DFT results

formula, symmetry, case, method, remark, calculated band gap [eV], expt.
intermetallic Pd2ZnIn2, -, "(100)-oriented film, approximately 10 Å thick, indexed in the unit cell of the ordered structure", r2SCAN, -, 0.00, -
Al3BAs3P, Cm, -, GW (G₀W₀@r2SCAN), -, 1.79, -
Ga2Al3P5, C2, -, GW (G₀W₀@r2SCAN), -, 2.26, -
Cd3Hg2S4Te (010) surface, #44, d_slab = 8.5 Å, vdW-DF2, -, 0.37, -
Ag2GeS3, #14, -, ωB97X, -, 6.78, "Ag2GeS3 (Cmc21): optical gap = 2.04 eV (extrapolated as for an indirect gap, at an unstated temperature, by diffuse reflectance, on a polycrystalline sample)"
Tl2HSBr, -, "(100)-oriented film, about 12 Å thick, orientation given in the ordered crystal's axes, with indium in place of the outermost thallium", HSE06, -, 2.31, -
Pb4SnSSe4, #160, -, r2SCAN, -, 0.40, -
intermetallic AgZnGa, -, "(11-20)-oriented film, ~9 Å thick, outermost Ag replaced by Au", HSE06, -, 0.00, -
BaRh2GeP (100) surface, #107, d_slab = 4.0 Å, HSE12s+SOC, -, 0.00, -
Sn2GeSi (001) surface, #11, "d_slab = 20.9 Å, hydrogen termination", r2SCAN+rVV10, -, 0.46, -
cadmium mercury zinc sulfide Cd2HgZnS4, #121, -, HSE06, -, 1.83, -
niobium cobalt bismuth antimonide Nb6Co2BiSb, #6, -, HSE06, -, 0.00, -
rubidium potassium platinum oxide RbKPt2O4, #38, "(010) face, d_slab = 11.8 Å", PBEsol, -, 0.00, -
Pr2Ni2ON3, #69, -, PBEsol+DMFT, 4f levels left out, 0.00, -
Ta2Mo5, R-3m, "(0001) surface, 12.8 Å film", HSEsol+SOC, -, 0.00, -
chalcopyrite BeSiAs2, #122, -, HSE06, -, 1.65, -
Mg5ZnGa6, Immm, -, r2SCAN, -, 0.00, -
sodium rhenium iodide Na2ReI6, #162, -, M06-SX, not the ground state, 1.22, -
Sc4SiSe3 (100) surface, #139, d_slab = 8.1 Å, r2SCAN, -, 0.00, -
intermetallic Sr6NiPt, #149, -, HSE06, -, 0.00, -
InAlS2Se, #36, "ultrathin sheet, layer number N = 1", HSE12, -, 3.41, -
Co (10-11) surface, #191, d_slab = 9.8 Å, HSE06, -, 0.00, "bulk Co (P63/mmc): band gap = 0 eV (a metal, no gap)"
intermetallic Ti2VSn (110) surface, #123, d_slab = 11.7 Å, LDA, -, 0.00, -
intermetallic AuAg (001) surface, #51, d_slab = 10.0 Å, v2-sregTM, -, 0.00, -